First-principles data

BaHfN2 (space group I-42d) / M05-2X / calculated smallest direct gap 5.689 eV [experimental value: BaHfN2 (P4/nmm): smallest direct gap 2.18 eV (298 K, diffuse reflectance)]
Pb3CdSe4 (space group C2/m) / DFT (LDA) / calculated smallest direct gap 0.639 eV